First-principles data

crystal  space group  theory  remark  ΔH$_{f}$ [eV atom⁻¹]  experimental value
CaLaPtCu  P3m1, trigonal  optPBE-vdW  -  -0.66  -
PdInSb  Fmmm, orthorhombic  LDA  doubtful: it includes the strain energy of another functional's geometry  -0.33  -
Cu$_{2}$Sb (dicopper antimonide)  P4/nmm, tetragonal  PBEsol  -  0.01  formation enthalpy -12 kJ/mol (thermochemical compilation)
Zr6Zn4InSn  I4/mmm  optB86b-vdW  doubtful: it includes the strain energy of another functional's geometry  -0.32  -